First-principles data

At the r²SCAN level, monoclinic BaLiBiTe3 (P2_1/m) shows a calculated electronic band gap of 1.48 eV.
According to GGA-PBEsol, monoclinic Pb3Ge5Se2Te6 (Cm) (remark: doubtful: the gap is so narrow that the bands may be inverted) has an electron effective mass of 0.19 mₑ.
According to r²SCAN, trigonal PbHg2STe2 (P3m1) has a formation energy of -0.27 eV per atom.
At the PET-OMat-S (machine-learned potential) level, cubic TaCoNiGa (F-43m) shows a lowest zone-centre optic mode frequency (negative when imaginary) of 123.4 cm-1.
According to HSE, rhombohedral Cd2GaBiO6 (R3) has an atomic volume of 12.2 Å³ per atom.
According to SevenNet-0 (machine-learned potential), CrB-type VB (Cmcm) (uniaxial ε_[100] = -2.25%, ε⊥ = 0) has an E_strain of 4.812 meV/atom and a σ_uniaxial (tensile > 0) of -7.762 GPa.
At the r²SCAN level, cubic KPbTa2O6 (Fm-3m) shows a formation energy of -2.63 eV per atom.
According to HSE, orthorhombic NbRh (Pmma) has a density of states N(E) averaged over approximately EF ± 0.2 eV of 0.706 states/eV per atom and an average band velocity magnitude at EF of 5.127 10⁵ m/s.
According to DFT-LDA, PdNi3 (I4/mmm) has a density of states N(E) averaged over approximately EF ± 0.2 eV of 1.734 states/eV per atom, a spin polarisation in the vicinity of the Fermi level of -77.53 % and a largest single-site spin moment (m_max) of 0.710 μB.
According to PET-MAD-S 1.6 (machine-learned potential), Ba2LaNbO6 (C2/m) has an atomic volume of 16.2 Å³ per atom. When it is measured, the volume is 16.10 Å³/atom (diffraction).
At the HSE level, tetragonal Zn2Cd2S3Se (P4/mmm) shows a calculated electronic band gap of 0.00 eV.
At the DFT-LDA level, hexagonal FeZn2Al6 (P-62m) (biaxially strained by +1% in the (0001) plane) shows a calculated electronic band gap of 0.00 eV.
According to r²SCAN, triclinic Sn4SiCGe4 (P1) (biaxially strained by +1% in the (001) plane) has an a-axis length of 5.843 Å, a lattice constant b of 7.059 Å, a lattice constant c of 7.042 Å, a density of 5.516 g/cm³, a mean nearest-neighbour (NN) spacing of 2.317 Å and a shortest Ge nearest-neighbour distance of 2.427 Å.
According to rSCAN, cubic SnS (Pm-3m) has an atomic volume of 22.0 Å³ per atom. Experimentally, SnS (Pnma) has a volume of 24.19 Å³/atom (diffraction).
At the WC level, CoNi2 (P-3m1) shows an atomic volume of 10.4 Å³ per atom.
According to CHGNet 0.3.0 (machine-learned potential), BiNbO4 (I41/a) has a lowest zone-centre optic mode frequency (negative when imaginary) of 55.05 cm-1.
According to PET-OMat-S (machine-learned potential), Co7Si (Fm-3m) has a formation energy of -0.11 eV per atom.
According to PET-OMat-S (machine-learned potential), trigonal AgNi3Cu2 (P-3m1) (remark: without LO-TO splitting) has a highest phonon wavenumber at q = 0 (without LO–TO splitting) of 266 cm-1.
At the MACE-MPA-0 (machine-learned potential) level, Ga2Al2NP3 (P3m1) shows an atomic volume of 18.2 Å³ per atom.
At the r2SCAN+D3(BJ) level, gray Se (under uniaxial strain of +3% in the [11-20] direction) (remark: without LO-TO splitting) shows a highest phonon wavenumber at q = 0 (without LO–TO splitting) of 237 cm-1. Measurements on unstrained Se (P3221) find a highest zone-centre phonon of 237 cm⁻¹ (Raman-active A1 mode).
At the PET-OMat-S (machine-learned potential) level, monoclinic KRbCd2Co2Cl12 (C2) shows a formation energy of -1.25 eV per atom.
According to DFT-LDA, monoclinic Pb3HgSSe3 (Cm) has a lowest zone-centre optic mode frequency (negative when imaginary) of 29.44 cm-1.
At the GGA-PBEsol level, β-UCdO4 (uniaxial ε_[001] = +2.4%, ε⊥ = 0) (remark: without LO-TO splitting) shows a highest phonon wavenumber at q = 0 (without LO–TO splitting) of 694 cm-1.
At the TASK level, monoclinic WSnS4 (Cm) shows a density of states N(E) averaged over approximately EF ± 0.2 eV of 0.216 states/eV per atom.
According to r²SCAN, BaSrH2Br4 (P1) (P1 order with 67% unlike pairs) has a formation energy of -1.94 eV per atom.
At the HSE level, L12 CrPd3 (Pm-3m) (+0.8% biaxial strain in the (001) plane) (remark: doubtful) shows an E_strain of 0.471 meV/atom and a ⟨σ∥⟩ (tension positive) of 1.086 GPa.
According to PET-MAD-S 1.6 (machine-learned potential), tetragonal Ru4AgGa5 (P4/mmm) has a G_VRH of 68.82 GPa, a VRH Young's modulus of 179.8 GPa, an elastic tensor component C11 of 257.9 GPa, an elastic tensor component C12 of 116.4 GPa, an elastic tensor component C13 of 104.5 GPa and an elastic tensor component C33 of 227.7 GPa.
At the rev-vdW-DF2 level, orthorhombic MoSnS4 (Pmmn) shows a formation energy of -0.47 eV per atom.
At the PET-MAD-S 1.6 (machine-learned potential) level, trigonal Cs2PtF6 (P-3m1) shows a formation energy of -2.42 eV per atom.
According to HSE, delafossite AgInO2 (R-3m) has a formation energy of -1.12 eV per atom.
At the GGA-PBEsol level, orthorhombic Fe7Ni (Cmmm) (biaxially strained by +1.2% in the (001) plane) shows an a-axis length of 2.839 Å, a lattice constant b of 3.975 Å, a lattice constant c of 15.58 Å, a density of 8.495 g/cm³, a mean nearest-neighbour (NN) spacing of 2.406 Å and a shortest Ni nearest-neighbour distance of 2.405 Å.
At the SevenNet-0 (machine-learned potential) level, tetragonal Hf3Ta2C3N2 (I4/mmm) shows an atomic volume of 11.7 Å³ per atom.